Task: estimate the r2SCAN result for Cu1 Hf1 Si2 [P4/nmm, no. 129] (remark: without LO-TO splitting).
Answer: highest optical phonon frequency at Γ 360 1/cm

Task: estimate the PBEsol result for KTlCl4 [I41/a].
Answer: volume 30.2 Å³ per atom
Experiment gives KTlCl4 (I41/a) a volume of 30.33 Å³/atom (diffraction).